Simulation summary

| compound | symmetry | case | functional | remark | result | experiment |
|---|---|---|---|---|---|---|
| orthorhombic RuAl2 | Fddd | Si_Al, 25% Si substitution | r²SCAN | - | calculated largest eigenvalue gap in the neighborhood of the Fermi level 0.532 eV; calculated gap between the highest occupied and lowest unoccupied levels 0.000 eV | undoped RuAl2 (Fddd): band gap 0.3 eV (polycrystal, 95% dense, Arrhenius fit of resistivity above 500 K) |
| MgCdZn6O8 | Cm | - | MACE-MPA-0 (machine-learned potential) | - | transverse sound velocity vt of the polycrystalline aggregate 2.560 km s⁻¹; Debye temperature ΘD from the average sound velocity 366.4 K | - |
| orthorhombic InGaP2 | Pmn2_1 | - | PBE | - | a 4.035 Å; b-axis length 7.035 Å; unit-cell edge length c 6.628 Å; calculated density 4.351 g cm⁻³; mean NN distance 2.429 Å; smallest interatomic separation 2.376 Å | - |
| As2S3 | Pnma | - | GLLB-SC | - | calculated band-gap energy 1.97 eV | As2S3 (amorphous): optical gap 2.32 eV (298 K, Tauc gap) |
| α-cristobalite SiO2 | - | neutral v_Si, supercell size: 24 atoms | LDA | - | average outward displacement of the defect's nearest neighbors -0.256 Å; maximum host-atom displacement 0.610 Å | - |
| orthorhombic ZnSiN2(100) surface | - | 7.9 Å thin film | PBEsol | - | E_vac − E_CBM 3.57 eV | - |
| Te6O11Br2 | Cmcm | neutral O interstitial, 38-atom cell | r2SCAN+D3(BJ) | - | total spin magnetic moment of the cell 2 Bohr magnetons; maximum local spin moment 1.369 Bohr magnetons | - |
| orthorhombic WMoSi4(010) surface | Pmmn | 11.8 Å thin film | PBE | - | surface formation energy 2.42 J m-2 | - |
| rhombohedral GeBiSbTe4 | R3m | - | vdW-DF-C09 | - | calculated min. direct gap 0.590 eV | GeBiSbTe4 (trigonal, R-3m): band gap 0.2 eV |
| M'-YTaO4(010) surface | - | 16.6 Å thin film | PBEsol | doubtful: it includes the strain energy of another functional's geometry | surface formation energy 0.75 J m-2 | - |
| FePd | R-3m | - | PBE | - | cell volume per atom 13.9 A^3/atom | - |
| rhombohedral Au3Ag | R-3m | - | PBEsol | - | a 2.868 Å; unit-cell edge length c 56.94 Å | - |
| orthorhombic PtNiSi2(010) surface | Pmc2_1 | 17.6 Å thin film | r²SCAN | - | work function Φ 4.71 eV | - |
| monoclinic InAl3As2Sb2 | Pm | - | mBJ | - | calculated band-gap energy 1.30 eV | - |
| trigonal MgZnO2(11-20) surface | P3m1 | 6.5 Å thin film | SevenNet-0 (machine-learned potential) | - | surface formation energy 1.12 J m-2 | - |
| monoclinic TlGeF3 | P2_1/m | 2D slab, number of layers: 1 | rev-vdW-DF2 | - | E_vac − E_CBM 2.10 eV | - |
| orthorhombic MnFe2Co2 | Imm2 | - | PBEsol | doubtful | net spin moment 0.55 μB per atom | - |
| hexagonal BiTeCl | P6_3mc | 2D slab, number of layers: 1 | PBE+D3(BJ) | - | ΔHf -0.53 eV/atom | - |
| trigonal TaSi3C4 | P3m1 | neutral C_Si (site 1 of 3), relative to the pure elements, supercell of 32 atoms | PET-MAD-S 1.6 (machine-learned potential) | - | defect formation enthalpy ΔHf 4.62 eV | - |
| SnMoS4 | Cm | - | PBE+D3(BJ) | - | electronic DOS in a window of about ±0.2 eV centered on the Fermi energy 0.336 states/eV per atom | - |
| Sb3GaSe4Te2 | Cm | sheet, 2 layers | PBE+D3(BJ) | - | cleaving energy 0.45 J m-2 | - |
| tetragonal ScSn2 | I4_1/amd | - | PBE | - | electronic DOS in a window of about ±0.4 eV centered on the Fermi energy 0.497 states/eV per atom | - |
| trigonal GaAlAs2 | P3m1 | Zn_Ga (site 2 of 3), substitution level 1/9 | PBEsol | - | calculated largest eigenvalue gap in the neighborhood of the Fermi level 0.794 eV; calculated gap between the highest occupied and lowest unoccupied levels 0.000 eV | - |
| GeC | - | neutral v_C in a sheet, supercell size: 32 atoms | HSE06 | - | calculated gap between the highest occupied and lowest unoccupied levels 1.105 eV | - |